Crystal & Space group & System & Theory & Remark & Result & experiment \\
\hline
La-Cu-Al compound LaCuAl$_3$ & - & (100) thin film, around 8 Å in thickness & optB86b-vdW & - & theoretical band gap 0.00 eV & - \\
hafnium zirconium tungsten nitride Hf$_3$ZrW$_2$N$_6$ & R3, No. 146 & - & DFT-PBEsol & - & formation energy -1.12 eV/atom & - \\
Yb4Se3S & Pm-3m & - & DFT-r2SCAN & - & shear modulus (Hill average) 46.07 GPa; Young's modulus (Hill average) 109.3 GPa; highest zone-centre vibration of the computed cell 205.6 cm⁻¹; energy of mixing from YbSe and YbS in the Fm-3m structure 15.54 meV/atom; Poisson's ratio (Hill average) 0.187; longitudinal speed of sound in a polycrystal 3.785 km/s & - \\
FeSi & - & (10-10) film, about 7 Å thick, with Pb for the outermost Si & DFT-PBE & - & mean distance to the nearest neighbour 2.395 Å; height between the outermost atoms 8.150 Å; distance from a replaced site to the nearest atom of the rest of the film 2.839 Å & - \\
zirconium titanium silicide ZrTi$_3$Si$_8$ & Amm2, No. 38 & - & DFT-PBEsol & - & density of states within about 0.4 eV of the Fermi level 0.288 states/eV per atom & - \\
nickel bromide NiBr$_2$ & - & tellurium dopant on a bromine site ($\mathrm{Te_{Br}}$) in a sheet, 1 out of 24 & DFT (LDA) & doubtful: it includes the strain energy of another functional's geometry & substitution energy 1.74 eV & - \\
Zn2SSe & P3m1 & - & HSE06@PBE & - & theoretical widest gap near the Fermi level 2.644 eV; theoretical gap between filled and empty levels 2.644 eV & - \\
manganese nickel silicide Mn$_3$Ni$_2$Si & Fd$\bar{3}$m, No. 227 & - & DFT-PBEsol & - & density of states within about 0.4 eV of the Fermi level 0.759 states/eV per atom; spin polarisation near the Fermi level -23.84 %; largest spin moment on one atom 3.207 μB & - \\
MoAl12 & Im-3 & (001) surface, 11.4 Å film & DFT-PBE & - & mean distance to the nearest neighbour 2.704 Å; distance between the film's outermost nuclei 10.07 Å; shortest distance between two atoms 2.634 Å & - \\
corundum-type Ga$_2$O$_3$ & - & - & rSCAN & doubtful: it includes the strain energy of another functional's geometry & formation energy -2.08 eV/atom & Ga2O3 (C2/m): formation enthalpy -1089 kJ/mol (298 K, Kubaschewski thermochemical tables) \\
TaWC & P3m1 & O substituting for C, 1 in 9 & DFT-PBEsol & - & substitution energy -0.11 eV & - \\
CsRbClBr & P4mm, No. 99 & - & DFT (LDA) & - & theoretical band gap 4.22 eV & - \\